First-principles data

With PET-OMAD-S (machine-learned potential), we obtain for In3NiPd [#156] (uniaxial [0001] strain of -0.75%) an atomic volume of 18.5 Å³ per atom. Calculations on RhCo [R-3m] with CHGNet 0.3.0 (machine-learned potential) yield an atomic volume of 12.7 Å³ per atom. With LAK, we obtain for AuW [#221] an atomic volume of 17.0 Å³ per atom. With r²SCAN, we obtain for LuO2 [#129] an atomic volume of 10.7 Å³ per atom. With PBE+D3, we obtain for BGaNP [#187] an atomic volume of 15.6 Å³ per atom. Calculations on antifluorite Na2Se (uniaxial [001] strain of +2%) with DFT-LDA yield an atomic volume of 24.8 Å³ per atom. As measured, unstrained Na2Se (Fm-3m) has a volume of 26.31 Å³/atom (diffraction). Calculations on ThCN [C2/m] with r²SCAN yield an atomic volume of 17.0 Å³ per atom. Calculations on ordered Cd0.5Zn0.5F2 [#65] with PET-MAD-S 1.6+D3(BJ) (machine-learned potential) yield an atomic volume of 13.2 Å³ per atom. Calculations on Ba3O9RuSn2 [#164] with GGA-PBEsol yield an atomic volume of 13.6 Å³ per atom. With GGA-PBEsol, we obtain for Ge2Si2TiV [#5] an atomic volume of 14.0 Å³ per atom. With GGA-PBEsol, we obtain for CCr2NNb2 [#99] an atomic volume of 11.1 Å³ per atom. Calculations on ordered In0.25Ga0.75N [#160] with MACE-MPA-0 (machine-learned potential) yield an atomic volume of 12.7 Å³ per atom. With GGA-PBE, we obtain for ordered Cs2Hg0.5Cd0.5Te [#166] (ε_biax = -1% in the (0001) plane) an atomic volume of 46.9 Å³ per atom. With PBE+U, we obtain for Ba4F14Mn3 [#189] an atomic volume of 16.5 Å³ per atom. With GFN1-xTB (tight binding), we obtain for AlAs3GaIn [#156] (uniaxial [11-20] strain of -0.75%) an atomic volume of 23.8 Å³ per atom. Calculations on HfO8Ti2V [#8] with GGA-PBE yield an atomic volume of 12.7 Å³ per atom. With SevenNet-l3i5 (machine-learned potential), we obtain for O8SiZr3 [#25] an atomic volume of 11.4 Å³ per atom. Calculations on alpha-Cl9Cs3Sb2 [#150] (ε_biax = -2.25% in the (11-20) plane) with GGA-PBE yield an atomic volume of 35.2 Å³ per atom. In the lab, unstrained Cl9Cs3Sb2 (P321) shows a volume of 33.68 Å³/atom (diffraction). With PET-OMAD-S (machine-learned potential), we obtain for HfMoSi4Ti2 [#47] an atomic volume of 14.9 Å³ per atom. Calculations on Ga2NP [#156] (uniaxial [0001] strain of +2.4%) with r²SCAN yield an atomic volume of 15.8 Å³ per atom. With EAM (force field), we obtain for ordered W0.5Mo0.5 [#38] (uniaxial [010] strain of -1.5%) an atomic volume of 15.7 Å³ per atom. Calculations on Al4Cu2NiPt [#47] with PET-OMat-S (machine-learned potential) yield an atomic volume of 13.4 Å³ per atom. With GGA-PBEsol, we obtain for Co2Cu2Ni [#156] (uniaxial [0001] strain of +1.5%) an atomic volume of 10.8 Å³ per atom. Calculations on ordered CdGe0.5Si0.5O3 [#146] with GGA-PBEsol yield an atomic volume of 10.9 Å³ per atom.